First-principles data

- Mg3FeTe4 [P-4m2, tetragonal], +1.2% (110) biaxial strain: DFT (LDA) V/N 30 Å^3/atom
- NaCl-type lithium hydride, +2% [111] uniaxial strain: DFT (LDA) E(ε) − E(0) 0.840 meV per atom, uniaxial tensile stress (negative in compression) 2.149 GPa
- CoPd3GeSi3 [Pm, monoclinic], -1% (001) biaxial strain: PET-MAD-S 1.6 (machine-learned potential) V/N 14 Å^3/atom
- AgCu2Sn [Amm2, orthorhombic], +0.75% (100) biaxial strain: PET-MAD-S 1.6 (machine-learned potential) E(ε) − E(0) 0.620 meV per atom, average in-plane normal stress (+ tensile, − compressive) 0.866 GPa
- Ru2PtAgAl4 [R-3m, rhombohedral]: RPBE (remark: doubtful: it includes the strain energy of another functional's geometry) heat of formation -0.5 eV/atom
- Re3B [Cmcm, orthorhombic], P = 10 GPa: LAK computed E_gap 0.0 eV [experiment: Re3B (Cmcm) at ambient pressure: band gap 0 eV (a metal, no gap)]
- C15 MgCu2: PET-OMat-S (machine-learned potential) frequency of the lowest Γ-point optical mode (negative values denote imaginary frequencies) 100.8 cm^-1
- MgGeSb2 [Pna2_1, orthorhombic]: DFT-PBE V/N 32 Å^3/atom
- TaNb2CN2 [Immm, orthorhombic], +0.5% [010] uniaxial strain: DFT-PBEsol longest C bond length in the first coordination shell 2.210 angstrom, average lateral strain -0.076 %
- beta-Si3N4 [P63/m], +1.5% biaxial strain in the (0001) plane, other dimensions held: DFT-PBE E(ε) − E(0) 8.555 meV per atom, average in-plane normal stress (+ tensile, − compressive) 8.341 GPa
- NbW2S5Se, two-dimensional crystal, uniaxially strained by +3% along a shortest lattice vector, transverse dimensions unchanged: DFT-PBE (remark: doubtful) electron work function 5.8 eV
- Pb4SSe3 [Pmm2, orthorhombic]: rev-vdW-DF2 computed smallest direct gap 0.305 eV
- WMoS2Se2 [P-6m2, hexagonal], +1.5% [1-100] uniaxial strain: r2SCAN+D3(BJ)-ATM harmonic mean of the directional hole effective masses 0.754 m0, E(ε) − E(0) 2.691 meV per atom, uniaxial tensile stress (negative in compression) 2.932 GPa
- fcc copper: DFT-PBEsol K0 165 GPa [experiment: bulk modulus 140 GPa (cold-drawn)]
- WTeCrO9 [P3m1]: DFT-PBE V/N 13 Å^3/atom
- Li2Ag3In3 [Cm], -1.5% biaxial strain in the (001) plane: DFT-PBE (remark: doubtful: the k-mesh, or the interpolation on it, may be too coarse) electronic density of states near the Fermi level (within about 0.2 eV) 0.282 states/eV per atom
- AgBiNb2O7 [I-4m2, tetragonal], P = 2.5 GPa: HSE06+D3(BJ)-ATM computed smallest direct gap 2.365 eV
- ScSbGe2Te2 [P4mm, tetragonal], -1% (001) biaxial strain: DFT-PBEsol V/N 23 Å^3/atom
- MgZnTe2 [P3m1]: MACE-MPA-0 (machine-learned potential) V/N 32 Å^3/atom
- AuScO2 [P63/mmc], +1.5% biaxial strain in the (0001) plane: DFT-PBEsol (remark: doubtful) average nearest-neighbor distance 2.053 angstrom, d_min(O–first shell) 2.031 angstrom
- In4Al2N3As3 [Cm, monoclinic]: DFT-PBE computed E_gap 0.0 eV
- tin selenide, two-dimensional crystal: DFT-HSE06 computed smallest direct gap 1.618 eV
- LiLu2Pt [Fm-3m, cubic], +1.6% [001] uniaxial strain: DFT-PBEsol electronic density of states near the Fermi level (within about 0.2 eV) 0.706 states/eV per atom, average band velocity magnitude at EF 3.159 10⁵ m/s, E(ε) − E(0) 1.425 meV per atom, uniaxial tensile stress (negative in compression) 1.575 GPa
- W2Mo2S3Se5 [P3m1, trigonal], -1.6% (0001) biaxial strain: GFN1-xTB (tight binding) computed smallest direct gap 0.905 eV